HSE run on tetragonal Mg4IrCu3 (P4/mmm), neutral copper-on-iridium antisite, 32-atom cell finished: mean density of states in a window of roughly ±0.4 eV centred on EF = 0.284 states/eV per atom
GGA-PBEsol run on tetragonal K3In2Br5 (I4/mmm), (110) facet, 6.5 Å film finished: electron affinity = 2.0 eV
r2SCAN+D3(BJ) run on chalcopyrite zinc tin phosphide (I-42d), selenium at the tin position, 1 in 10 finished: substitutional energy = 2.6 eV
MN15 run on wolframite-type magnesium molybdate (P2/c), titanium at the molybdenum position, 1 in 4 (remark: doubtful) finished: calculated widest band gap in the vicinity of the Fermi level = 4.319 eV; vs experimental value: undoped MgMoO4 (C2/m): band gap = 4.97 eV (single crystal, optical absorption edge)
GGA-PBEsol run on orthorhombic CdZn4Se3Te2 (Imm2) finished: cell volume per atom = 26 A^3/atom
PBEsol+D3(BJ) run on LiF (lithium fluoride), neutral fluorine vacancy, 32-atom cell finished: calculated widest band gap in the vicinity of the Fermi level = 5.878 eV, calculated HOMO-LUMO energy gap ΔEHL = 1.693 eV; vs experimental value: undoped LiF (Fm-3m): band gap = 13.6 eV (direct)
HSE run on Co3PtPd2, (100) film, about 11 Å thick (on the ordered crystal's own axes), with Ir for the outermost Pd finished: calculated bandgap = 0.0 eV
WC run on orthorhombic TiTaRuCo (Pmmm), tungsten at the tantalum position, 1 in 8 (remark: doubtful: it includes the strain energy of another functional's geometry) finished: substitutional energy = 1.0 eV